Computed values

When Pd2Al (space group No. 12) is calculated with PBEsol, the atomic volume is 14.2 Å3/atom.
When Rb2NaSmCl6 (space group Fm-3m) is calculated with PET-OMat-S (machine-learned potential), the ΔE_f is -2.26 eV atom⁻¹.
When Au5Co (space group Cmmm) (no spin) is calculated with LDA, the near-Fermi-level density of states (DOS, window half-width ≈ 0.4 eV) is 1.315 states/eV per atom.
We ran PBEsol on H4MnO2Cl2 (space group No. 12) (remark: not the ground state; doubtful) and found that its effective mass of electrons is 2.23 m_e.
When NbVPt14 (space group No. 2) is calculated with PBEsol, the ΔE_f is -0.34 eV atom⁻¹.
We ran rev-vdW-DF2 on As8SeS5Te6 (space group Pm) and found that its ΔE_f is -0.11 eV atom⁻¹.
When hcp Li (space group P63/mmc) is calculated with r2SCAN-L, the atomic volume is 19.8 Å3/atom. When it is measured, the volume is 21.34 Å³/atom (78 K, diffraction).
We ran PBEsol on BiGaCl6 (space group No. 148) (same cell size and shape as BiAlCl6) and found that its shear modulus (VRH average) is 18.27 GPa, its Young's modulus (Voigt–Reuss–Hill average) is 46.05 GPa, its elastic modulus C11 is 52.61 GPa, its elastic modulus C12 is 13.63 GPa and its elastic modulus C13 is 24.80 GPa.
When V3Co4Ge2Si2 (space group No. 71) is calculated with HSE06, the calculated bandgap energy is 0.00 eV.
When C6H4N2O (space group P21/c) (at 0.5 GPa) is calculated with rVV10, the atomic volume is 9.8 Å3/atom. Experiment gives C6H4N2O (P21/c) at ambient pressure a volume of 10.66 Å³/atom (295 K, diffraction).
When Mn2Co2Al7 (space group No. 12) (under biaxial strain of +1% in the (001) plane) is calculated with PBEsol+DMFT, the largest paramagnetic-state d-shell local moment at long times is 1.736 μB and the maximum equal-time d-shell moment is 2.481 μB.
We ran r2SCAN on Ta3W2Mo3 (space group No. 71) and found that its atomic volume is 16.5 Å3/atom.